With r²SCAN, we obtain for ZrTi2B2C (Cmmm) a density of 5.29 g/cm³, an energy above competing phases of 34 meV/atom, a cohesive energy of 6.76 eV/atom and a states at Fermi level of 0.40 per eV per atom.
With r²SCAN, we obtain for LuCu3S4 (R3m, no. 160) a formation energy of -0.8 eV/atom.
With r²SCAN, we obtain for EuNiAl4 (Cmcm, no. 63) a formation energy of -0.5 eV/atom.
With r²SCAN+U, we obtain for Cs4Ni3F10 (Cmce, no. 64) a theoretical band gap of 5.1 eV.
As measured, TaC (Fm-3m) has a volume of 11.04 Å³/atom (diffraction). With r²SCAN, we obtain for TaC (P63/mmc, no. 194) a volume of 11 Å³/atom.
Calculations on Sc4Ag2ZnSn2 (P-3m1) (no spin) with r²SCAN yield a formation energy of -0.4 eV/atom.
Calculations on Chevrel-phase ZnMo6Se8 with r²SCAN yield a density of 6.82 g/cm³, an energy above competing phases of 65 meV/atom, a cohesive energy of 4.27 eV/atom and a states at Fermi level of 0.62 per eV per atom.
With r²SCAN+rVV10, we obtain for Al2TiO5 (Cc, no. 9) a magnetic moment of 0.0 μB/atom.
Calculations on Fe2CoBeSi2 (I4/mmm, no. 139) with r²SCAN yield a volume of 10 Å³/atom.
Calculations on MgCl2 (Pa-3, no. 205) with r²SCAN+rVV10 yield a shear modulus of 27.4 GPa and a Young's modulus of 70.9 GPa.
With r²SCAN, we obtain for K2Nb5O9 (P4/mmm, no. 123) a volume of 13 Å³/atom.
Calculations on rhombohedral LaNiO3 with r²SCAN yield a largest atomic moment of 0.98 μB, a magnetisation of 0.21 T, a size of the spin polarisation at Fermi level of 100 % and a lead of parallel spins over the best other order of 12.6 meV per magnetic atom.
With HSE06, we obtain for Te8Se (C2) a theoretical least direct gap of 0.76 eV.
Calculations on Na2CaBr4 (Cmmm, no. 65) with PBE yield a volume of 32 Å³/atom.
In experiments on LiCoPO4 (olivine, orthorhombic, Pnma), the saturation moment per atom is 0.5143 μB (along b, pulsed-field magnetization). With PBE+U, we obtain for LiCoPO4 (Pc) a magnetic moment of 0.0 μB/atom.
With r²SCAN+rVV10, we obtain for Cs2TaNF4 (P4mm, no. 99) a bulk modulus of 27 GPa.
With r²SCAN, we obtain for RbScS2 (R-3m, no. 166) a density of 3.32 g/cm³ and a cohesive energy of 4.67 eV/atom.
Calculations on FeOF (Imma) with r²SCAN+U yield a volume of 26 Å³/atom.
Calculations on CoFeO3 (R3c) with PBE+U yield a volume of 10 Å³/atom.
With r²SCAN, we obtain for Rb2ReF6 (P-3m1) a largest atomic moment of 1.47 μB, a magnetisation of 0.00 T and a lead of parallel spins over the best other order of -1 meV per magnetic atom.
With r²SCAN+rVV10, we obtain for K3PdP2I (P21/m, no. 11) a magnetic moment of 0.0 μB/atom.
Calculations on LuCr2VS6 (R-3, no. 148) with r²SCAN+rVV10 yield a density of 4.57 g/cm³, an energy above competing phases of 28 meV/atom and a cohesive energy of 4.94 eV/atom.
With HSE06, we obtain for NaBiO2 (C2/c, no. 15) a theoretical least direct gap of 1.88 eV.
Calculations on BaTiF6 (R-3m, no. 166) with r²SCAN+U yield a density of 4.33 g/cm³ and an energy above competing phases of -95 meV/atom.